DFT results

Within PBEsol, the point defect B_Si (next to 1 Ge and 3 Si) in orthorhombic Ge1 Si3 (Cmcm) (1 in 24) is found to have a lattice constant a of 7.702 Å, a lattice constant b of 10.87 Å, a lattice constant c of 3.832 Å, a mean distance from the doped site to its 4 nearest neighbours of 2.083 Å and a change in volume per atom of -2.836 %.
Within rev-vdW-DF2, monoclinic Ge1 Se1 Sn1 Te1 (Pm) is found to have a volume of 27.8 Å³ per atom.
Within r2SCAN, triclinic Al1 Ga1 N10 Sc8 (P-1) (remark: doubtful: it includes the strain energy of another functional's geometry) is found to have a formation energy of -1.88 eV per atom.
Within PBEsol, rock-salt hafnium mononitride (001) (Fm-3m) (6.7 Å film) is found to have a mean distance to the nearest neighbour of 2.183 Å, a distance between the film's outermost nuclei of 4.674 Å and a shortest distance between two atoms of 2.113 Å.
The point defect In_Si in MnP-type platinum monosilicide (12.5% In) was studied in optB88-vdW, where its density of states within about 0.4 eV of the Fermi level equals 0.223 states/eV per atom.
Within r2SCAN, rhombohedral scandium orthoaluminate (R3c) is found to have a volume of 9.8 Å³ per atom. In the lab, ScAlO3 (Pnma) shows a volume of 9.30 Å³/atom (293 K, diffraction).
Within PBE, the point defect Sb_Sn (site 1 of 2) in trigonal S7 Se1 Sn2 Zr2 (P3m1) (25% Sb) (remark: doubtful) is found to have a net spin moment of the cell of 0.225 μB and a largest spin moment on one atom of 0.055 μB.
rhombohedral C1 Si3 (R3m) was studied in MACE-MPA-0 (machine-learned potential), where its volume equals 14.7 Å³ per atom.
orthorhombic Al2 As3 Ga1 (100) (Imm2) (8.0 Å film) was studied in HSE06, where its computed smallest direct gap equals 2.036 eV.
Within PBE, the (10-10) surface of GaInN2 (R-3m) (5.4 Å film) is found to have a work function of 4.36 eV.
tetragonal niobium monophosphide (110) (I41md) (7.0 Å film) was studied in PBEsol, where its surface energy equals 2.51 J/m².
A neutral As vacancy in zinc-blende AlAs (F-43m) (54-atom cell, As-rich) was studied in PBE, where its formation energy equals 3.87 eV.